Simulation summary

BaHfSe3(001) surface (Cmcm), 10.4 Å thin film | HLE16 | electron affinity: 4.39 eV
RhIrB2O6 (R-3), Pt-on-Ir substitution, 1 out of 4 | DFT-HSE06 (remark: doubtful: the run may have ended in a false, metastable or unconverged electronic or spin state) | computed widest gap near the Fermi level: 1.442 eV | computed gap between filled and empty levels: 0.000 eV
SrAg8Ga4 (P-1), Li-on-Ag substitution (10-fold site), 1 out of 16 | r2SCAN+D4 (remark: doubtful: it includes the strain energy of another functional's geometry) | substitution energy: -0.46 eV
SrS2 (C2/c), neutral interstitial S, Sr-rich environment, 24 atoms per supercell | DFT-HSE06 (remark: doubtful: it includes the strain energy of another functional's geometry) | formation energy: 3.51 eV
Pb2GeBr6 (P-31m), 2D slab, 1L nanosheet | r2SCAN+rVV10 | hole mass (harmonic mean over directions): 3.466 m_e
Sc2SiS(11-20) surface (R-3m), 7.4 Å thin film | DFT-PBEsol | density of states within about 0.2 eV of the Fermi level: 0.543 states/eV per atom
Mg2SnZnO4 (Pmm2), Cu substituting for Zn, 1 in 4 | rVV10 | computed widest gap near the Fermi level: 0.599 eV | computed gap between filled and empty levels: 0.000 eV
MgO2(110) surface (Pa-3), 5.1 Å thin film | HISS | computed band gap: 4.69 eV; vs measured: MgO2 (Pa-3): optical gap = 4.41 eV (nanostructure, UV-Vis absorption)
HfSSe (C2/c), 2D slab, 2-layer-thick film | DFT (LDA) | computed smallest direct gap: 0.698 eV
Bi3Sb3S4Te5 (P1), Mg-on-Bi substitution (next to 3 S and 3 Te), 1 out of 6 | HSE06+D3(BJ) | computed widest gap near the Fermi level: 0.747 eV | computed gap between filled and empty levels: 0.000 eV
CsMgTlCl6 (P312) | DFT (LDA) (remark: doubtful: it includes the strain energy of another functional's geometry) | formation energy: -1.64 eV per atom
Ti8O15 (P-1) | SevenNet-0 (machine-learned potential) | formation energy: -3.06 eV per atom; vs measured: formation enthalpy = -7105 kJ/mol (298 K)
HfAgCuIn(110) surface (F-43m), 6.9 Å thin film | DFT-r2SCAN | work function: 4.51 eV
Ta4Cr, (100) thin film, approximately 7 Å thick, {210} in cubic notation, with vanadium replacing the outermost tantalum | SCAN+rVV10 | density of states within about 0.2 eV of the Fermi level: 1.020 states/eV per atom | spin polarisation near the Fermi level: -11.30 %
In2Al3P4Sb (R3m) | PET-MAD-S 1.6 (machine-learned potential) (remark: without LO-TO splitting) | highest zone-center phonon: 441 cm⁻¹
BaMgGa (P4/nmm), Si substituting for Ga, 1 in 8 | DFT-r2SCAN | substitution energy: -0.19 eV